Calculated properties

When a neutral Sb vacancy in Al2AsSb (P3m1) (36-atom cell) is calculated with PBE (remark: doubtful), the total spin moment per cell is 0.375 μ_B and the maximum local spin moment is 0.077 μ_B. When a neutral S vacancy (site 7 of 8) in MoReSn2S8 (P3m1) (36-atom cell) is calculated with PBE+D3(BJ), the average displacement of first-nearest-neighbor atoms away from the defect site is 0.020 Å and the maximum host-atom displacement Δr_max is 0.325 Å. We ran PBE on cubic BaTiO3 (Pm-3m, no. 221) and found that its calculated E_g is 1.85 eV. In the lab, it shows a band gap of 3.41 eV (thermal gap from high-temperature equilibrium conductivity (above 600 C), conductivity minimum vs PO2). We ran SevenNet-0 (machine-learned potential) on a neutral Mg vacancy defect (VMg) (site 4 of 5) in Mg5ZnO6 (Cm, no. 8) (36-atom supercell, referenced to the pure elements) and found that its energy of formation is 7.23 eV. We ran PBEsol on a Sc substitutional on Ti (ScTi) in C54 TiSi2 (Fddd, no. 70) (1 in every 12 substituted) and found that its lattice parameter a is 4.784 Å, its b-axis lattice constant is 8.216 Å, its c lattice constant is 8.556 Å, its mean dopant-site bond length (CN = 10) is 2.711 Å and its lattice volume change on a per-atom basis is 1.228 %. When a neutral Si vacancy defect (VSi) (site 3 of 3) in Sn2Ge3Si3 (P1, no. 1) (32-atom supercell, referenced to the pure elements) is calculated with PBEsol (remark: doubtful: it includes the strain energy of another functional's geometry), the energy of formation is 2.09 eV. We ran rigid-ion Morse (force field) on Ca2ZrTiO6 (C2/m, no. 12) and found that its Θ_D (elastic) is 665.0 K. When a 2D sheet of WMoS3Se (Pm, no. 6) (1 layer thick) is calculated with PBE+D3(BJ) (remark: doubtful), the ionization potential is 5.84 eV. When the (11-20) surface plane of PdAu (R-3m, no. 166) (7.2 Å thick) is calculated with PBE, the surface energy γ is 1.26 J/m2. We ran PBE+rVV10L on a 2D sheet of 3R-WS2 (R3m, no. 160) (3-layer stack) (remark: doubtful) and found that its electron band mass is 0.30 m₀. We ran r2SCAN on the (001) surface of RhO2 (P42/mnm) (7.7 Å film) and found that its workfunction is 5.48 eV. When 3C-GaP is calculated with GFN1-xTB (tight binding), the volume per atom is 22.6 Å3/atom. In the lab, it shows a volume of 20.24 Å³/atom (diffraction). We ran PBEsol on the (010) surface plane of HfTi2NbN4 (C2/m, no. 12) (4.6 Å thick) and found that its mean nearest-neighbour distance is 2.076 Å, its geometric slab thickness excluding atomic radii is 2.997 Å and its smallest interatomic separation is 1.994 Å. When a Ge substitutional on Ga (GeGa) (next to 4 Li, 1 Pd and 3 Pt) in Li4PtPdGa2 (R3m, no. 160) (1 in every 8 substituted) is calculated with PBEsol, the density of electronic states g(E) within roughly 0.4 eV on either side of the Fermi level is 0.326 states/eV per atom. We ran PBE on the (11-20) surface of delafossite PdCoO2 (R-3m) (7.2 Å film) and found that its density of electronic states g(E) within roughly 0.2 eV on either side of the Fermi level is 0.570 states/eV per atom. When pretulite (ScPO4) is calculated with TPSS (remark: doubtful), the electron band mass is 2.57 m₀. We ran rigid-ion Morse (force field) on Sr2ZrTiO6 (P4/mmm, no. 123) and found that its ΔH_mix relative to SrTiO3 (Pm-3m) and SrZrO3 (Pm-3m) is 5.233 meV atom⁻¹. We ran SevenNet-0 (machine-learned potential) on Fe2CoPd (P4/mmm, no. 123) and found that its polycrystalline shear modulus in the Voigt-Reuss-Hill approximation is 44.46 GPa, its Hill-averaged Young's modulus is 120.7 GPa, its elastic stiffness constant C11 is 232.4 GPa, its elastic stiffness constant C12 is 88.32 GPa, its elastic stiffness constant C13 is 126.6 GPa and its elastic stiffness constant C33 is 144.3 GPa. We ran PBE on Ga2NAs (R3m, no. 160) and found that its volume per atom is 18.1 Å3/atom. We ran PBEsol on Pr (Fm-3m, no. 225) and found that its net magnetization is 1.83 μB/atom. We ran RPBE on Hf4Zr3ScSi4Ge4 (Cm, no. 8) and found that its density of electronic states g(E) within roughly 0.4 eV on either side of the Fermi level is 0.325 states/eV per atom. When PtAu (P4/mmm, no. 123) is calculated with PBE (remark: doubtful: it includes the strain energy of another functional's geometry), the ΔE_mix vs. Fm-3m Pt and Fm-3m Au is 77.77 meV atom⁻¹. When Cs2Nb2I3Br3 (Amm2, no. 38) is calculated with LDA, the lattice parameter a is 5.764 Å, the b-axis lattice constant is 7.982 Å and the c lattice constant is 14.07 Å. We ran PBE+D3(BJ) on TaWS4 (Pmma, no. 51) (remark: without LO-TO splitting) and found that its ω_max(Γ) is 401 cm^-1. We ran r2SCAN on SnSiO4 (P2_12_12, no. 18) and found that its lattice parameter a is 4.364 Å, its b-axis lattice constant is 4.913 Å, its c lattice constant is 5.424 Å, its density is 6.019 g/cm³, its mean nearest-neighbour distance is 1.822 Å and its smallest interatomic separation is 1.771 Å. We ran PBEsol on a neutral La vacancy in Mg2LaTe3F (P-6m2) (under +1.6% of biaxial strain in the (0001) plane (on the ordered crystal's own axes), 28-atom cell) and found that its average displacement of first-nearest-neighbor atoms away from the defect site is 0.339 Å and its maximum host-atom displacement Δr_max is 0.339 Å. When an Al substitutional on Ag (AlAg) in Pt2AgZn (P4/mmm, no. 123) (1 in every 8 substituted) is calculated with PBE, the substitutional energy is -2.04 eV. We ran PBEsol on the (110) surface of PtCuO2 (Pmna) (6.6 Å film) and found that its mean nearest-neighbour distance is 1.917 Å, its geometric slab thickness excluding atomic radii is 4.851 Å and its smallest interatomic separation is 1.844 Å. When the (111) surface plane of W (Im-3m, no. 229) (21.1 Å thick) is calculated with AM05, the N(E_F) is 0.387 states/eV per atom. When Si substituting for N (site 1 of 6) in In5AlN6 (P3m1) (1 in 18) is calculated with PBE (remark: doubtful: the moment doesn't fit the electron count, so bands are partly filled on this k-mesh), the total spin moment per cell is 0.625 μ_B and the maximum local spin moment is 0.109 μ_B. When the (0001) surface plane of K3P (P6_3/mmc, no. 194) (10.1 Å thick) is calculated with revPBE+D3(BJ) (remark: doubtful: it includes the strain energy of another functional's geometry), the surface energy γ is 0.37 J/m2. We ran PBE+D3(BJ) on the (10-10) surface plane of wurtzite BP (11.0 Å thick) and found that its calculated E_g is 0.53 eV. When bulk BP (zinc blende, F-43m) is measured, the band gap is 2.0 eV.